DFT results

| crystal | space group | system | functional | remark | result | measured |
|---|---|---|---|---|---|---|
| MgIr2In | P4/mmm | neutral Mg-on-Ir antisite, 32-atom cell | HSE | - | density of states within about 0.4 eV of the Fermi level 0.217 states/eV per atom | - |
| Nb2Cr3Co | R-3m | - | r²SCAN | - | density of states within about 0.4 eV of the Fermi level 1.305 states/eV per atom | - |
| MoTi₄C₄N | R3̄m | - | r2SCAN-L | - | density of states within about 0.4 eV of the Fermi level 0.343 states/eV per atom | - |
| ZnCo₄Si₃ | R3 | Zn_Co[0] center (next to 6 Co, 5 Si and 2 Zn), simulation box of 32 atoms | GGA-PBEsol | - | density of states within about 0.4 eV of the Fermi level 0.622 states/eV per atom; spin polarisation near the Fermi level -18.39 %; net spin moment of the cell 3.845 μB; largest spin moment on one atom 0.389 μB | - |
| Mn2FeGa | P4/mmm | neutral Mn-on-Ga antisite, 32-atom cell | GGA-PBEsol | doubtful | density of states within about 0.4 eV of the Fermi level 0.950 states/eV per atom; spin polarisation near the Fermi level 9.94 %; net spin moment of the cell 42.29 μB; largest spin moment on one atom 2.185 μB | - |
| LaAuAgGe2 | I-4m2 | Ni substituting for Au, 20% Ni | HSE12 | - | density of states within about 0.4 eV of the Fermi level 0.233 states/eV per atom | - |
| TaZr₂HfN₄ | P3m1 | V_Zr[0] center (site 2 of 2), simulation box of 32 atoms | r2SCAN+SOC | - | density of states within about 0.4 eV of the Fermi level 0.320 states/eV per atom | - |
| RhCaGe₂ | C2/m | V_Rh[0] center, simulation box of 32 atoms | HSE | - | density of states within about 0.4 eV of the Fermi level 0.367 states/eV per atom | - |
| NbTa₅Ti₂ | I4/mmm | Ta_Ti[0] center, simulation box of 32 atoms | HSE | - | density of states within about 0.4 eV of the Fermi level 1.194 states/eV per atom | - |
| AlZrSr₂O₆ | Fm3̄m | V_Zr[0] center, simulation box of 40 atoms | TASK | - | density of states within about 0.4 eV of the Fermi level 0.822 states/eV per atom | - |
| LaRuPdSi2 | I-4m2 | - | rev-vdW-DF2 | - | density of states within about 0.4 eV of the Fermi level 0.554 states/eV per atom | - |
| mitrofanovite Pt₃Te₄ | R3̄m | Se_Te center (site 1 of 2), on 1 of 16 sublattice sites | r2SCAN+D3(BJ)-ATM | - | density of states within about 0.4 eV of the Fermi level 0.312 states/eV per atom | - |
| Ru₂FeB₃ | R32 | - | r²SCAN | - | density of states within about 0.4 eV of the Fermi level 0.344 states/eV per atom; energy of mixing from RuB and FeB in the P-6m2 structure 41.09 meV/atom | - |
| AuMoV₂ | P4/mmm | neutral vanadium on the Mo site, simulation box of 32 atoms | GGA-PBEsol | - | density of states within about 0.4 eV of the Fermi level 1.076 states/eV per atom | - |
| Nb₂AlC | Cm | - | GGA-PBEsol | doubtful: it relaxed to a cell whose proportions differ from the given one's by over 8% | density of states within about 0.4 eV of the Fermi level 0.347 states/eV per atom; shear modulus (Hill average) 119.9 GPa; Young's modulus (Hill average) 295.7 GPa; elastic constant C11 336.6 GPa; elastic constant C12 96.52 GPa; elastic constant C13 121.3 GPa | Nb2AlC (P63/mmc): shear modulus = 117 GPa (polycrystal, ultrasonic speeds of sound), Young's modulus = 286 GPa (polycrystal, ultrasonic speeds of sound) |
| YLa₆S₈ | I4/mmm | V_S[0] center (6-fold site), simulation box of 30 atoms | HSEsol | - | density of states within about 0.4 eV of the Fermi level 0.317 states/eV per atom | - |
| Cr2AlC | R-3m | - | LDA | - | density of states within about 0.4 eV of the Fermi level 0.960 states/eV per atom; spin polarisation near the Fermi level -8.42 %; largest spin moment on one atom 0.529 μB | - |
| Zr₄Sc | C2/m | Sc_Zr[0] center, simulation box of 30 atoms | HSEsol | - | density of states within about 0.4 eV of the Fermi level 1.141 states/eV per atom | - |
| Sn₄GaAu₅ | P1 | V_Au[0] center (site 4 of 5), simulation box of 30 atoms | r²SCAN | - | density of states within about 0.4 eV of the Fermi level 0.384 states/eV per atom | - |
| V₂NiSe₆ | C2/m | Hf_V center, on 1 of 6 sublattice sites | N12-SX | - | density of states within about 0.4 eV of the Fermi level 0.143 states/eV per atom | - |
| full-Heusler FeCo₂Si | - | Ge_Si center, on 1 of 8 sublattice sites | GGA-PBEsol | - | density of states within about 0.4 eV of the Fermi level 1.073 states/eV per atom; spin polarisation near the Fermi level -66.41 %; net spin moment of the cell 43.16 μB; largest spin moment on one atom 2.737 μB | - |
| V5RhSi2 | P-4m2 | neutral V vacancy (site 1 of 2), 32-atom cell | GGA-PBEsol | - | density of states within about 0.4 eV of the Fermi level 0.780 states/eV per atom | - |
| Cu₃SrO₄ | Pm3̄n | Sb_Cu center, on 1 of 12 sublattice sites | BEEF-vdW | - | density of states within about 0.4 eV of the Fermi level 0.431 states/eV per atom | - |
| La₂AsBi | R3̄m | S_Bi center, on 1 of 7 sublattice sites | r2SCAN+SOC | doubtful: the average over energy may be far from the value at the Fermi level itself, and can even change the other way | density of states within about 0.4 eV of the Fermi level 0.200 states/eV per atom | - |
| AgPd₆Hf | P4/mmm | Li_Pd center (next to 4 Ag and 8 Pd), on 1 of 24 sublattice sites | OFR2 | - | density of states within about 0.4 eV of the Fermi level 0.732 states/eV per atom | - |
| anti-CdI2-type Ta₂C | - | - | optB88-vdW | - | density of states within about 0.4 eV of the Fermi level 0.280 states/eV per atom | - |
| Ba4CaZn | P4/mmm | - | GGA-PBEsol | - | density of states within about 0.4 eV of the Fermi level 1.411 states/eV per atom; shear modulus (Hill average) 8.54 GPa; Young's modulus (Hill average) 21.05 GPa; elastic constant C11 29.45 GPa; elastic constant C12 2.59 GPa; elastic constant C13 8.79 GPa | - |
| InAl2P2Sb | P3m1 | - | HSE | doubtful: the average over energy may be far from the value at the Fermi level itself, and can even change the other way | density of states within about 0.4 eV of the Fermi level 0.051 states/eV per atom | - |
| CoLa | P6₃/mmc | Ir_Co center, on 1 of 16 sublattice sites | HISS | - | density of states within about 0.4 eV of the Fermi level 0.458 states/eV per atom; spin polarisation near the Fermi level 7.23 %; largest spin moment on one atom 1.653 μB | - |
| Al₃CoTa₂ | R3̄m | Hf_Ta center, on 1 of 8 sublattice sites | GGA-PBEsol | - | density of states within about 0.4 eV of the Fermi level 0.775 states/eV per atom | - |
| Sr2PdNi3Ge4 | C222 | Al substituting for Ge (site 1 of 3), 1 in 12 | r²SCAN | - | density of states within about 0.4 eV of the Fermi level 0.577 states/eV per atom | - |
| ScY₂La₃Te₆ | C2/m | Sc_La[0] center (site 1 of 2), simulation box of 36 atoms | GGA-PBEsol | - | density of states within about 0.4 eV of the Fermi level 0.707 states/eV per atom | - |